Computed values

| Compound | Space group | Case | Method | Calculated E_gap [eV] | expt. |
|---|---|---|---|---|---|
| monoclinic sodium tantalum fluoride Na3TaF8 | C2/c, monoclinic | (100) plane strained biaxially by +2%, remaining dimensions unchanged | DFT-LDA | 4.78 | - |
| tetragonal Sc-Zr-Ti-Pb compound ScZr4TiPb4 | P4/m, tetragonal | - | HSE06 hybrid DFT | 0.00 | - |
| CuBGe4N4 | P-43m | - | HSE06 hybrid DFT | 1.47 | - |
| B8 AlP | - | (11-20) biaxial strain, ε = -2.25% | DFT-LDA | 0.00 | unstrained AlP (zincblende, F-43m): band gap = 2.45 eV (298 K, indirect) |
| tetragonal copper aluminum gallium selenide Cu2AlGaSe4 | I-4, tetragonal | - | HSE06 hybrid DFT | 1.82 | CuAl0.5Ga0.5Se2 (alloy): band gap = 2.21 eV (single crystal, 10 K, from A exciton series, wavelength-modulated reflectivity) |
| trigonal Pb5BeS3Se3 | P3m1, trigonal | same cell size and shape as Hg5BeS3Se3 | HSE06 hybrid DFT | 0.95 | - |
| orthorhombic Mo2Pd2GeSi | Pmc21, orthorhombic | - | HSE06 hybrid DFT | 0.00 | - |
| Xe | P63/mmc | - | HSEsol | 7.32 | Xe (Fm-3m): band gap = 9.33 eV (limit of the j=3/2 exciton series) |